Calculated properties

intermetallic U2Ni2In (P4/mbm)
functional: r²SCAN
atomic volume: 19.7 Å3/atom

monopotassium phosphate (KH2PO4) (Cm)
functional: r2SCAN0
atomic volume: 12.6 Å3/atom
experiment: KH2PO4 (Fdd2): volume 11.85 Å³/atom (diffraction)

calcium cadmium oxide (CaCdO2) (I4_1/amd)
functional: r²SCAN
atomic volume: 13.3 Å3/atom

CrNiRh (Amm2), no spin
functional: r²SCAN
atomic volume: 11.9 Å3/atom

barium tungsten oxide (Ba2WO5) (I4mm)
functional: r²SCAN
atomic volume: 18.6 Å3/atom

MnTi2Cl6 (P-31m)
functional: r2SCAN+U+rVV10
atomic volume: 22.9 Å3/atom

ZrCl (R-3m)
functional: rev-vdW-DF2
atomic volume: 21.9 Å3/atom
experiment: volume 22.37 Å³/atom (diffraction)

PbPd2Er Heusler compound
functional: r²SCAN
atomic volume: 19.6 Å3/atom

sodium nickel fluoride (Na2NiF4) (P2_1/c)
functional: r2SCAN+U
atomic volume: 12.4 Å3/atom

Tl2SiOF4 (P4/mbm)
functional: r²SCAN
atomic volume: 15.8 Å3/atom

LiSiB6 (Immm)
functional: GGA-PBE
atomic volume: 9.2 Å3/atom

intermetallic CeNi2Sn2 (I4/mmm)
functional: r²SCAN
atomic volume: 20.4 Å3/atom
experiment: volume 19.95 Å³/atom (diffraction)

indium chromium oxide (In2Cr3O12) (R32)
functional: r2SCAN+U
atomic volume: 17.6 Å3/atom

cesium silver titanium sulfide (Cs2Ag2TiS4) (P4_2/mcm)
functional: GGA-PBE
atomic volume: 28.9 Å3/atom
experiment: volume 27.35 Å³/atom (153 K, diffraction)

Heusler SnHgBa2
functional: r2SCAN+rVV10
atomic volume: 36.7 Å3/atom

KPt2Si2 (I4/mmm), no spin
functional: r²SCAN
atomic volume: 19.1 Å3/atom

potassium manganese vanadium sulfide (KMn2VS4) (P2)
functional: r2SCAN+rVV10
atomic volume: 25.7 Å3/atom

intermetallic ReMnAl4 (P6_422)
functional: r²SCAN
atomic volume: 14.2 Å3/atom

lithium copper oxide (Li3CuO2) (Ibam)
functional: r²SCAN
atomic volume: 9.1 Å3/atom

Ba5Ni2Pb (I4/mcm)
functional: r²SCAN
atomic volume: 37.5 Å3/atom

lithium vanadium hydride (LiV2H4) (C2/m)
functional: r²SCAN
atomic volume: 7.9 Å3/atom

manganese monophosphide (MnP) (P6_3/mmc)
functional: r²SCAN
atomic volume: 14.1 Å3/atom
experiment: MnP (Pnma): volume 12.34 Å³/atom (diffraction)

tetragonal bismuthyl iodide
functional: r2SCAN+rVV10
atomic volume: 24.5 Å3/atom
experiment: volume 24.34 Å³/atom (295 K, diffraction)

intermetallic TiRu2Zn (Fm-3m)
functional: r²SCAN
atomic volume: 13.8 Å3/atom